Simulation summary

GGA-PBEsol predicts that the (100) facet of tetragonal HfO2 (slab thickness = 7.1 Å) has an E_surf of 1.21 J/m2.

GGA-PBEsol gives karrooite (MgO5Ti2) (remark: doubtful: it includes the strain energy of another functional's geometry) a heat of formation of -3.05 eV atom⁻¹. Experiment gives it a formation enthalpy of -2509 kJ/mol (298 K, NIST-JANAF thermochemical tables).

r²SCAN predicts that a phosphorus-for-germanium substitution (P_Ge) (site 1 of 3) in trigonal GeSn in P3m1, #156 (1 out of 12) has an energy of substitution of 0.31 eV.

HSEsol predicts that the (11-20) facet of rhombohedral Hg2S5Zn3 in R3m, #160 (slab thickness = 7.8 Å) has an electron affinity of 4.10 eV.

SevenNet-0+D3(BJ) (machine-learned potential) predicts that zinc-blende BP in F-43m, #216 has an average volume per atom of 11.4 Å³/atom. When it is measured, the volume is 11.77 Å³/atom (diffraction).

RPBE predicts that Hg substituting for Au in L12 AuCu3 in Pm-3m (1 in 8) (remark: doubtful: it includes the strain energy of another functional's geometry) has an energy of substitution of 0.27 eV.

PET-MAD-S 1.6 (machine-learned potential) gives ε-H2Hf (remark: doubtful: it relaxed to a cell whose proportions differ from the given one's by over 8%) an average volume per atom of 8.7 Å³/atom. In experiments on it, the volume is 8.77 Å³/atom (diffraction).

GGA-PBEsol predicts that a magnesium-for-indium substitution (Mg_In) in delafossite AgInO2 in R-3m, #166 (dopant: Mg, 14.3%) (remark: doubtful: the moment doesn't fit the electron count, so bands are partly filled on this k-mesh) has a net spin magnetization integrated over the cell of 0.871 Bohr magnetons and a largest atomic spin magnetic moment of 0.074 Bohr magnetons.